{"formula": "trigonal VNb₂S₂Se₄", "sg": "P3m1, no. 156", "xc": "DFT-LDA", "density of states within about 0.2 eV of the Fermi level [states/eV per atom]": 0.931, "spin polarisation near the Fermi level [%]": -9.38, "largest spin moment on one atom [μB]": 0.343}
{"formula": "orthorhombic GaZnF₅", "sg": "Immm, no. 71", "case": "+3% axial strain in the [100] direction", "xc": "r2SCAN meta-GGA", "volume [Å³/atom]": 12.7}
{"formula": "tetragonal ZnPb₂S₃", "sg": "I4/mmm, no. 139", "xc": "EV93", "hole mass (harmonic mean over directions) [m_e]": 0.541}
{"formula": "tetragonal AgBaNaGeS₄", "sg": "I4̄, no. 82", "xc": "DFT (PBEsol)", "lowest optical phonon at the zone centre (negative if imaginary) [cm⁻¹]": 36.31, "mean electronic relative permittivity": 5.785, "long-wavelength refractive index (mean over directions)": 2.405}
{"formula": "β-silver aluminate", "xc": "PBEsol+D3(BJ)", "remark": "doubtful: it includes the strain energy of another functional's geometry", "formation energy [eV/atom]": -1.82}
{"formula": "orthorhombic Cr₂IrPO₈", "sg": "Cmmm, no. 65", "xc": "DFT (PBEsol)", "net magnetic moment [μB/atom]": 0.33}
{"formula": "CrAu2Ni", "sg": "I-4m2", "case": "on the lattice of CrPt2Ni", "xc": "r2SCAN meta-GGA", "density of states within about 0.4 eV of the Fermi level [states/eV per atom]": 0.767, "largest spin moment on one atom [μB]": 3.518}
{"formula": "orthorhombic VGeO₄", "sg": "Pmmn, no. 59", "xc": "LDA+U", "remark": "doubtful: it includes the strain energy of another functional's geometry", "energy relative to the I41md order [meV/atom]": -0.394}
{"formula": "C18H12N4", "sg": "P-1", "xc": "SevenNet-l3i5+D3(BJ) (machine-learned potential)", "volume [Å³/atom]": 10.3, "measured": "volume 11.19 Å³/atom (295 K, diffraction)"}
{"formula": "tetragonal NiRuSi", "sg": "P4/nmm, no. 129", "xc": "rMS-RPBEl", "formation energy [eV/atom]": -0.41}
{"formula": "rhombohedral Al₄ZnAs₄Te", "sg": "R3m, no. 160", "xc": "SG4", "formation energy [eV/atom]": -0.33}
{"formula": "tetragonal vanadium disilicide (VSi₂)", "sg": "I4/mmm, no. 139", "xc": "r2SCAN meta-GGA", "density [g/cm³]": 4.717, "mean distance to the nearest neighbour [Å]": 2.548, "lattice constant a [Å]": 3.120, "lattice constant c [Å]": 7.745, "shortest distance from V to another atom [Å]": 2.548, "measured": "VSi2 (hexagonal, P6222): density 4.7 g/cm³"}
{"formula": "trigonal ordered Hg₀.₅Cd₀.₅Se₀.₂₅Te₀.₇₅", "sg": "P3m1, no. 156", "xc": "DFT (PBEsol)", "remark": "without LO-TO splitting", "highest zone-center phonon frequency [cm-1]": 166}
{"formula": "monoclinic copper indium diselenide (CuInSe₂)", "sg": "C2/m, no. 12", "case": "ordered P2/m structure with 50% unlike-atom pairs", "xc": "PET-OMat-S (machine-learned potential)", "energy relative to the R-3m order [meV/atom]": 0.024}
{"formula": "orthorhombic Ga₄Nb₃", "sg": "Immm, no. 71", "xc": "r2SCAN meta-GGA", "density of states within about 0.2 eV of the Fermi level [states/eV per atom]": 0.420}
{"formula": "tetragonal LiPdV₂", "sg": "P4/mmm, no. 123", "xc": "HSEsol", "remark": "doubtful: the cell is unstable against strain in DFT", "elastic constant C11 [GPa]": 126.1, "elastic constant C12 [GPa]": 216.5, "elastic constant C13 [GPa]": 105.4, "elastic constant C33 [GPa]": 247.1, "elastic constant C44 [GPa]": 67.03}
{"formula": "tetragonal Bi₃AgNi₄Ca₂", "sg": "P4̄m2, no. 115", "xc": "HSE06 hybrid DFT", "formation energy [eV/atom]": -0.27}
{"formula": "RbIrF6", "sg": "R-3m", "case": "on the lattice of KIrF6", "xc": "r2SCAN meta-GGA", "onset of strong absorption (10 per μm) [eV]": 3.180, "reflectance at 589 nm [%]": 9.356, "refractive index at 589 nm": 1.881, "extinction coefficient at 589 nm": 0.000, "refractive index at 193 nm": 2.063, "extinction coefficient at 193 nm": 0.044}
{"formula": "Mn5Ni", "sg": "Pmmm", "xc": "r2SCAN meta-GGA", "density of states within about 0.2 eV of the Fermi level [states/eV per atom]": 1.099}
{"formula": "orthorhombic ZnPt₂Ca₂", "sg": "Immm, no. 71", "xc": "HSE06 hybrid DFT", "density of states within about 0.2 eV of the Fermi level [states/eV per atom]": 0.325}
{"formula": "Ni2CuAl", "sg": "P2/m", "xc": "EAM (force field)", "remark": "doubtful: it relaxed to a cell whose proportions differ from the given one's by over 8%", "shear modulus (Hill average) [GPa]": 36.94, "Young's modulus (Hill average) [GPa]": 94.63, "Poisson's ratio (Hill average)": 0.281, "longitudinal speed of sound in a polycrystal [km/s]": 4.159, "transverse speed of sound in a polycrystal [km/s]": 2.296, "elastic Debye temperature [K]": 329.8}
{"formula": "hexagonal Bi₂InAu₂", "sg": "P6₃/mmc, no. 194", "case": "pressure: 4 GPa", "xc": "r2SCAN meta-GGA", "change in volume [%]": -4.673}
{"formula": "trigonal ordered In₀.₅Al₀.₅P₀.₅Sb₀.₅", "sg": "P3m1, no. 156", "xc": "SCAN+rVV10", "density of states within about 0.2 eV of the Fermi level [states/eV per atom]": 0.038}
{"formula": "tetragonal CuRuW₂", "sg": "P4/mmm, no. 123", "xc": "r2SCAN meta-GGA", "bulk modulus [GPa]": 286}
{"formula": "NaAlSiS4", "sg": "I-4", "xc": "DFT (PBEsol)", "formation energy [eV/atom]": -0.98}
{"formula": "monoclinic Sr₂As₂O₂Se₃", "sg": "C2/m, no. 12", "xc": "DFT (PBEsol)", "hole mass (harmonic mean over directions) [m_e]": 0.288}
{"formula": "CaFeOTe", "sg": "P21/m", "case": "-1% biaxial strain in the (001) plane", "xc": "r2SCAN meta-GGA", "lattice constant a [Å]": 4.050, "lattice constant b [Å]": 6.165, "lattice constant c [Å]": 6.767, "density [g/cm³]": 4.934, "mean distance to the nearest neighbour [Å]": 2.289, "shortest distance from Ca to its first shell of neighbours [Å]": 2.302}
{"formula": "triclinic C₂₀H₁₀N₄O₂", "sg": "P1̄, no. 2", "case": "pressure: 3 GPa", "xc": "rVV10", "hole mass (harmonic mean over directions) [m_e]": 2.411}
{"formula": "monoclinic Lu₃Ca₃As₂PS₃", "sg": "Cm, no. 8", "xc": "r2SCAN+D3(BJ)", "volume [Å³/atom]": 22.6}
{"formula": "tetragonal Cd₃Ni₄Fe", "sg": "P4/mmm, no. 123", "xc": "DFT (PBEsol)", "remark": "doubtful", "lattice constant c [Å]": 13.17}
{"formula": "orthorhombic CuTiSc", "sg": "Cmmm, no. 65", "xc": "PET-OMat-S (machine-learned potential)", "bulk modulus [GPa]": 88}
{"formula": "hexagonal ZnMgSi", "sg": "P6₃/mmc, no. 194", "xc": "HSEsol", "remark": "without LO-TO splitting", "highest zone-center phonon frequency [cm-1]": 358}